{"compound": "rhombohedral Ca₂LiMg₃", "space_group": "R3̄m", "method": "r2SCAN meta-GGA", "crystal density [g/cm³]": 1.58, "decomposition energy ΔE_d (compound minus competing phases) [meV/atom]": -1, "energy of cohesion [eV/atom]": 1.92, "density of states at the Fermi level [per eV per atom]": 0.64}
{"compound": "SiAs12O20", "space_group": "I-4", "method": "HSE06 hybrid DFT", "calculated band-gap energy [eV]": 4.9}
{"compound": "monoclinic GeHfO₈Ti₂", "space_group": "C2", "method": "r2SCAN meta-GGA", "calculated band-gap energy [eV]": 3.2}
{"compound": "Al2O2Se", "space_group": "Cmc21", "method": "r2SCAN+rVV10", "shear modulus [GPa]": 32, "Young's modulus of elasticity [GPa]": 85}
{"compound": "rhombohedral Na₂O₆TaW", "space_group": "R3̄", "method": "r2SCAN meta-GGA", "cell volume per atom [Å³ per atom]": 12}
{"compound": "tetragonal AgGa₅S₈", "space_group": "P4̄2m", "method": "phonons at Γ and the response to a field (r2SCAN)", "low-frequency dielectric constant used as input to AMSET": 8.8, "effective phonon energy for polar optical scattering [meV]": 34}
{"compound": "tetragonal Ge₅Ni₄Ti₄Zn₂", "space_group": "I4̄", "method": "HSE06 hybrid DFT", "enthalpy of formation [eV/atom]": -0.5}
{"compound": "brannerite-type magnesium metavanadate", "method": "r2SCAN+U", "cell volume per atom [Å³ per atom]": 11, "measured": "volume 11.28 Å³/atom (diffraction)"}
{"compound": "9R diamond (carbon)", "method": "r2SCAN meta-GGA", "net spin moment [μB/atom]": 0.0}
{"compound": "tetragonal HgMgS₄Zn₂", "space_group": "I4̄2m", "method": "r2SCAN meta-GGA", "cell volume per atom [Å³ per atom]": 22}
{"compound": "orthorhombic GeHf₂SiTe₂", "space_group": "Pccm", "method": "r2SCAN meta-GGA", "ρ_ph(300 K) along the best-conducting direction (r2SCAN) [μΩ·cm]": 11.62, "resistivity anisotropy ρ_max/ρ_min (r2SCAN)": 17.26, "r2SCAN electron-phonon resistivity at 77 K in the Ziman approximation [μΩ·cm]": 2.20, "temperature coefficient of the phonon-limited resistivity at 300 K in r2SCAN [% per K]": 0.382, "Drude relaxation time at 300 K (r2SCAN) [fs]": 21.9, "r2SCAN plasma frequency [eV]": 3.60}
{"compound": "monoclinic F₄OV", "space_group": "P2₁/m", "method": "r2SCAN+U+rVV10", "cell volume per atom [Å³ per atom]": 13}
{"compound": "tetragonal AsLiMgS₄", "space_group": "I4̄", "method": "HSE06 hybrid DFT", "calculated band-gap energy [eV]": 3.2}
{"compound": "In16O17", "space_group": "Cm", "system": "(31-2) surface", "method": "r2SCAN meta-GGA", "surface energy σ [J/m²]": 0.7}
{"compound": "ZnAl2GeSb4", "space_group": "I-4", "method": "HSE06 hybrid DFT", "calculated band-gap energy [eV]": 0.6}
{"compound": "monoclinic AlO₄W", "space_group": "C2/m", "system": "temperature: 300", "method": "HSE06 hybrid DFT", "κ_L along c at 300 K (HSE06, phonon BTE) [W/m·K]": 26.59}
{"compound": "BaSb2O6", "space_group": "P-31m", "system": "temperature: 300", "method": "r2SCAN meta-GGA", "r2SCAN BTE lattice thermal conductivity along c at 300 K [W/m·K]": 3.94}
{"compound": "trigonal LiNRu₈", "space_group": "P3m1", "method": "r2SCAN meta-GGA", "crystal density [g/cm³]": 10.85, "decomposition energy ΔE_d (compound minus competing phases) [meV/atom]": 91, "energy of cohesion [eV/atom]": 5.68, "density of states at the Fermi level [per eV per atom]": 0.73}
{"compound": "ScCu3Ga2", "space_group": "P-3m1", "method": "r2SCAN meta-GGA", "net spin moment [μB/atom]": 0.0}
{"compound": "monoclinic GST124 (GeSb₂Te₄)", "space_group": "C2/m", "system": "(201) facet", "method": "r2SCAN+rVV10", "surface energy σ [J/m²]": 0.3}
{"compound": "VO2(M1)", "space_group": "P21/c", "method": "Meep, on r2SCAN+U with the gap of HSE06", "wire-grid polarisation extinction ratio for 365 nm light [dB]": 7.3, "optical transmission through the wire-grid polarizer (WGP) at 365 nm [%]": 84}
{"compound": "tetragonal AlRh₄Sc₃", "space_group": "P4/mmm", "system": "spin-orbit: if heavy", "method": "r2SCAN meta-GGA", "logarithmic average phonon frequency ω_log in r2SCAN, including any spin-orbit correction [meV]": 19.2, "electron–phonon coupling constant times mean square phonon energy [meV²]": 52}
{"compound": "rhombohedral Mn₂NiO₆Zn", "space_group": "R3", "system": "double counting: following, bands: r2scan, kelvin: 600, wavelength: 633", "method": "r2SCAN+DMFT at 600 K with no U on the anions, paramagnetic, at long wavelengths", "long-wavelength index of refraction from dynamical mean-field theory": 2.46}
{"compound": "monoclinic BaMgO₆Sn₂", "space_group": "C2/m", "system": "temperature: 300, mass of: Sn, mass: 195.0", "method": "Boltzmann equation in the hybrid HSE06, with Sn's mass set to 195", "coherence fraction κ_C/κ_L at 300 K (HSE06 phonon BTE, one element's mass changed) [%]": 3.90, "HSE06-BTE ratio of four-phonon to total scattering for heat-conducting modes at T = 300 K, with the mass of one atomic species altered [%]": 6.5, "κ_L-weighted median phonon MFP at 300 K (HSE06 BTE, one element's atomic mass modified) [nm]": 22.6, "lattice thermal conductivity along the a axis at 300 K from the Boltzmann transport equation using HSE06, with the mass of one element altered [W/m·K]": 5.67, "lattice thermal conductivity along the b axis at 300 K from the Boltzmann transport equation in HSE06 with the atomic mass of one element changed [W/m·K]": 5.52, "c-axis lattice thermal conductivity κ_l at T = 300 K from Boltzmann transport with the HSE06 hybrid functional and a modified mass for one element [W/m·K]": 3.53}